{"formula": "bcc iron", "case": "(111) surface plane, 8.1-Å-thick slab", "xc": "revPBE", "net spin moment [μB/atom]": 2.4}
{"formula": "La2ScFeO6", "sg": "P-6m2", "case": "(11-20) surface, 7.6 Å film", "xc": "r²SCAN+rVV10", "remark": "not the ground state", "net spin moment [μB/atom]": 0.4}
{"formula": "D03 Fe3Ga", "sg": "Fm-3m", "xc": "DFT-LDA", "net spin moment [μB/atom]": 1.4}
{"formula": "tetragonal chromium disulfide", "sg": "I-42d, no. 122", "case": "(110) surface plane, 5.4-Å-thick slab", "xc": "DFT-LDA", "remark": "doubtful: the cells may differ in a second way, such as a distortion that only some of them made, so their differences needn't come from the stated change", "net spin moment [μB/atom]": 0.6}
{"formula": "monoclinic S₄TiV", "sg": "P2/m, no. 10", "xc": "PBE+D3(BJ)", "net spin moment [μB/atom]": 0.1}
{"formula": "orthorhombic chromium vanadate", "case": "(110) surface plane, 4.6-Å-thick slab", "xc": "GGA-PBEsol", "net spin moment [μB/atom]": 0.5}
{"formula": "PdNi", "sg": "C2/m", "case": "(100) surface, 12.8 Å film", "xc": "GGA-PBEsol", "net spin moment [μB/atom]": 0.5}
{"formula": "hexagonal iron palladium", "sg": "P-6m2, no. 187", "case": "(11-20) surface plane, 5.4-Å-thick slab", "xc": "GGA-PBE", "net spin moment [μB/atom]": 1.7}
{"formula": "TiVSe2Te2", "sg": "Pm", "xc": "DFT-LDA", "net spin moment [μB/atom]": 0.1}
{"formula": "rutile VO2", "sg": "P42/mnm", "case": "(001) surface, 7.1 Å film", "xc": "vdW-DF2", "net spin moment [μB/atom]": 0.2}
{"formula": "rhombohedral Cr₂GeSe₆Si", "sg": "R3, no. 146", "case": "ultrathin sheet, thickness of 2 layers", "xc": "rVV10", "net spin moment [μB/atom]": 0.6}
{"formula": "fcc nickel", "case": "(111) surface plane, 4.1-Å-thick slab", "xc": "LDA (VWN)", "net spin moment [μB/atom]": 0.7}
{"formula": "CoFe₄", "case": "(100) thin film, ~11 Å thick ({211} of the parent cubic lattice), outermost Fe replaced by Mn", "xc": "GGA-PBEsol", "net spin moment [μB/atom]": 2.5}
{"formula": "CaCu5-type lanthanum pentanickel", "sg": "P6/mmm, no. 191", "xc": "GGA-PBE", "net spin moment [μB/atom]": 0.2}
{"formula": "orthorhombic trititanium pentoxide", "sg": "Cmcm, no. 63", "case": "(001) surface plane, 14.9-Å-thick slab", "xc": "r2SCAN meta-GGA", "net spin moment [μB/atom]": 0.1}
{"formula": "B2 MnNi", "sg": "Pm-3m, no. 221", "case": "(110) surface plane, 8.1-Å-thick slab", "xc": "GGA-PBE", "net spin moment [μB/atom]": 2.2}
{"formula": "trigonal CdMnTe₂", "sg": "P3m1, no. 156", "case": "(11-20) surface plane, 6.8-Å-thick slab", "xc": "GGA-PBE", "remark": "not the ground state", "net spin moment [μB/atom]": 1.2}
{"formula": "L12-ordered Fe₃Pt", "case": "(111) surface plane, 8.5-Å-thick slab", "xc": "WC", "net spin moment [μB/atom]": 2.1}
{"formula": "trigonal MnSb₂Si", "sg": "P3m1, no. 156", "case": "(11-20) surface plane, 4.0-Å-thick slab", "xc": "DFT-LDA", "net spin moment [μB/atom]": 1.2}
{"formula": "cubic NiSiV", "sg": "F-43m, no. 216", "case": "(110) surface plane, 3.9-Å-thick slab", "xc": "GGA-PBE", "net spin moment [μB/atom]": 0.3}
{"formula": "Fe₃Ni₂", "case": "(0001) thin film, ~8 Å thick ({111} of the parent cubic lattice), outermost Fe replaced by W", "xc": "GGA-PBEsol", "net spin moment [μB/atom]": 0.8}
{"formula": "trigonal Bi₂EuMg₂", "sg": "P-3m1, no. 164", "xc": "r²SCAN+D4", "net spin moment [μB/atom]": 1.4, "experimental value": "saturation moment per atom 1.36 μB (trigonal CaAl2Si2-type, single crystal, 2 K, SQUID magnetometry)"}
{"formula": "monoclinic Fe₂Ni₃", "sg": "C2/m, no. 12", "case": "(100) surface plane, 7.2-Å-thick slab", "xc": "GGA-PBE", "net spin moment [μB/atom]": 1.5}
{"formula": "rhombohedral AlO₃V", "sg": "R-3, no. 148", "xc": "AM05", "net spin moment [μB/atom]": 0.4}
{"formula": "orthorhombic BCoFe", "sg": "Fmmm, no. 69", "case": "(110) surface plane, 3.6-Å-thick slab", "xc": "GGA-PBEsol", "net spin moment [μB/atom]": 1.1}
{"formula": "rhombohedral FeO₃Ti", "sg": "R32, no. 155", "xc": "GGA-PBE", "net spin moment [μB/atom]": 0.8}
{"formula": "Co2Cu", "sg": "P2/m", "case": "(001) surface, 6.1 Å film", "xc": "GGA-PBE", "net spin moment [μB/atom]": 1.2}
{"formula": "orthorhombic Al₈Co₃Cu₃NiPt", "sg": "Pmm2, no. 25", "xc": "DFT-LDA", "net spin moment [μB/atom]": 0.0}
{"formula": "CoFe", "case": "(110) film, about 8 Å thick, with Pt for the outermost Fe", "xc": "rev-vdW-DF2", "net spin moment [μB/atom]": 1.7}
{"formula": "MoFe2B4", "case": "(001) film, about 12 Å thick, with Os for the outermost Fe", "xc": "GGA-PBEsol", "net spin moment [μB/atom]": 0.1}
{"formula": "sodium lanthanum oxide", "case": "(110) thin film, t ≈ 8 Å, outermost La atoms replaced with Dy", "xc": "r2SCAN meta-GGA", "net spin moment [μB/atom]": 0.5}
{"formula": "tetragonal AgCeCuGe₂", "sg": "I-4m2, no. 119", "case": "(100) surface plane, 4.2-Å-thick slab", "xc": "GGA-PBE", "net spin moment [μB/atom]": 0.2}